First-principles data

At the PBE level, a 2D sheet of CdMnCl4 (+1% uniaxial strain in its plane, at right angles to a shortest lattice vector) shows a magnetization M of 0.83 μ_B/atom.
At the PBE level, double perovskite LiLa2RuO6 (-2.25% biaxial strain in the (010) plane) shows a magnetization M of 0.30 μ_B/atom.
According to PBEsol, Au2CoSn (space group Fm-3m) (remark: not the ground state) has a magnetization M of 0.35 μ_B/atom.
At the PBE level, β-FeB (space group Pnma) (+0.75% uniaxial strain along [010]) shows a magnetization M of 0.58 μ_B/atom. As measured, unstrained FeB (Pnma) has a saturation moment per atom of 0.549 μB (powder, magnetometry).